With PET-OMat-S (machine-learned potential), we obtain for trigonal Ga<sub>2</sub>InN<sub>2</sub>As [P3m1] (external pressure of 15 GPa) (remark: without LO-TO splitting) a highest zone-center phonon frequency of 683 cm⁻¹.
With PBEsol, we obtain for tetragonal Li<sub>2</sub>ScSb [P4/mmm] an elastic constant C13 of 16.75 GPa, an elastic constant C33 of 60.70 GPa, an elastic constant C44 of 38.44 GPa, a Drude plasma energy (mean over directions) of 2.884 eV, a Drude plasma energy (in the basal plane) of 3.289 eV and a Drude plasma energy (along c) of 1.822 eV.
With LDA (VWN), we obtain for L12 CuAu<sub>3</sub> a mean Fermi velocity of 8.190 10⁵ m/s.
With PBEsol, we obtain for orthorhombic InB<sub>4</sub>N<sub>5</sub> [Imm2] a volume of 7.3 Å³ per atom.
With vdW-DF2, we obtain for monoclinic Sn<sub>2</sub>HfSe<sub>6</sub> [C2/m] (remark: without LO-TO splitting) a highest zone-center phonon frequency of 201 cm⁻¹.
Calculations on monoclinic Zn<sub>2</sub>Mg<sub>4</sub>S<sub>4</sub>TeSe [Cm] (shear strain of +3% between the [001] and [010] directions) with HSE06 yield a mean distance to the nearest neighbour of 2.428 Å, a shortest distance from Se to its first shell of neighbours of 2.479 Å and a longest distance from Se to its first shell of neighbours of 2.599 Å.
With SCAN0, we obtain for NaAuTe [F-43m] a calculated smallest direct gap of 0.507 eV.
In experiments on unstrained NbKO3 (Amm2), the density is 4.59 g/cm³ (298 K). In experiments on unstrained NbKO3 (tetragonal perovskite, P4mm), a = 4.002, c = 4.064 Å. With r2SCAN, we obtain for tetragonal perovskite NbKO<sub>3</sub> (uniaxial strain ε = -1% along [001]) a lattice constant a of 3.982 Å, a lattice constant c of 4.066 Å, a density of 4.636 g/cm³, a mean distance to the nearest neighbour of 2.096 Å, a shortest distance from Nb to its first shell of neighbours of 1.854 Å and a longest distance from Nb to its first shell of neighbours of 2.212 Å.
Calculations on monoclinic AuK<sub>3</sub>RbICl<sub>2</sub> [Pm] with PBEsol yield a formation energy of -1.40 eV per atom.
Calculations on Cs4TlI4Cl [I4] with r2SCAN yield a formation energy of -1.75 eV per atom.
Calculations on orthorhombic MgK<sub>2</sub>Te<sub>2</sub> [Ibam] with r2SCAN (remark: without LO-TO splitting) yield a highest zone-center phonon frequency of 291 cm⁻¹.
Calculations on monoclinic CrAs<sub>2</sub> [C2/m] (uniaxial strain ε = +3% along [001]) with r2SCAN yield a longest distance from Cr to its first shell of neighbours of 2.896 Å and a mean transverse strain of -0.593 %.
With SevenNet-l3i5 (machine-learned potential), we obtain for monoclinic PbCl<sub>2</sub> [P2<sub>1</sub>/m] (under biaxial strain of +1.5% in the (100) plane) a lowest optical phonon at the zone centre (negative if imaginary) of 31.88 cm⁻¹.
With r²SCAN+SOC, we obtain for monoclinic MgSbS<sub>2</sub>I [C2/m] a volume of 25.9 Å³ per atom.
Calculations on tetragonal Al<sub>2</sub>TeSe<sub>4</sub> [I4/m] with AK13 yield a mean electronic relative permittivity of 6.652 and a long-wavelength refractive index (mean over directions) of 2.579.
Calculations on monoclinic ScNaSTe [Cc] with PBEsol (remark: doubtful: it relaxed to a cell whose proportions differ from the given one's by over 8%) yield a bulk modulus of 30 GPa.
Calculations on B3 AlAs (under biaxial strain of +2% in the (111) plane) with r2SCAN yield an energy relative to the unstrained cell of 9.488 meV/atom and a mean in-plane stress, positive in tension of 3.221 GPa.
With r²SCAN+rVV10, we obtain for NiB [C2/m] a density of states within about 0.4 eV of the Fermi level of 0.287 states/eV per atom.
Experiment gives ZnTe (F-43m) a volume of 28.22 Å³/atom (diffraction). Calculations on rhombohedral ZnTe [R3m] with SevenNet-l3i5+D3(BJ) (machine-learned potential) yield a volume of 28.4 Å³ per atom.
Calculations on rhombohedral Al<sub>2</sub>Hf<sub>3</sub>B<sub>4</sub> [R32] with r2SCAN yield a density of states within about 0.2 eV of the Fermi level of 0.127 states/eV per atom.
With SevenNet-l3i5 (machine-learned potential), we obtain for Cu4BP [P4/mmm] (remark: without LO-TO splitting) a highest zone-center phonon frequency of 506 cm⁻¹.
Calculations on orthorhombic ordered AlAs<sub>0.25</sub>Sb<sub>0.75</sub> [Pmm2] with PET-OMat-S (machine-learned potential) yield a formation energy of -0.21 eV per atom.
With r2SCAN, we obtain for orthorhombic Sn<sub>2</sub>AlPtBa [Imm2] (lattice parameters set to BaPtInSn<sub>2</sub> values) (remark: without LO-TO splitting) a highest zone-center phonon frequency of 196 cm⁻¹.
With PET-MAD-S 1.6 (machine-learned potential), we obtain for tetragonal Ba<sub>2</sub>OPo [P4/nmm] a shear modulus (Hill average) of 23.88 GPa, a Young's modulus (Hill average) of 59.59 GPa, an elastic constant C11 of 66.02 GPa, an elastic constant C12 of 42.48 GPa, an elastic constant C13 of 14.15 GPa and an elastic constant C33 of 81.27 GPa.
Calculations on monoclinic LaAcCs<sub>2</sub>TeS<sub>3</sub> [Pm] with MACE-MPA-0+D3(BJ) (machine-learned potential) yield a volume of 35.1 Å³ per atom.
Calculations on hcp Fe [P6<sub>3</sub>/mmc] (under biaxial strain of -1.5% in the (11-20) plane) with PET-OMat-S (machine-learned potential) yield a lowest optical phonon at the zone centre (negative if imaginary) of 273.7 cm⁻¹.
Calculations on tetragonal Rh<sub>2</sub>TiTa<sub>3</sub> [P4mm] with r2SCAN yield a density of 13.50 g/cm³, a mean distance to the nearest neighbour of 2.743 Å, a lattice constant a of 3.184 Å, a lattice constant c of 9.662 Å and a mean distance from the Ta site to its first shell of neighbours of 2.943 Å.
With PET-OMat-S+D3(BJ) (machine-learned potential), we obtain for cubic OsSrBaH<sub>6</sub> [F-43m] a bulk modulus of 47 GPa.
When unstrained SnSe2 (P-3m1) is measured, the volume is 25.73 Å³/atom (diffraction). Calculations on 1T-SnSe<sub>2</sub> (under biaxial strain of +1.5% in the (0001) plane) with rev-vdW-DF2 yield a volume of 26.6 Å³ per atom.
With r2SCAN, we obtain for orthorhombic ordered Si<sub>0.5</sub>Ge<sub>0.25</sub>Sn<sub>0.25</sub> [Pmm2] a formation energy of 0.11 eV per atom.
Calculations on orthorhombic NiRuMoW [Pmmm] with SCAN yield a calculated band gap of 0.00 eV.
With PBEsol, we obtain for orthorhombic AlKSeTe [I2<sub>1</sub>2<sub>1</sub>2<sub>1</sub>] (lattice parameters set to AgAlSeTe values) a lowest optical phonon at the zone centre (negative if imaginary) of -88.97 cm⁻¹, a mean electronic relative permittivity of 5.583 and a long-wavelength refractive index (mean over directions) of 2.363.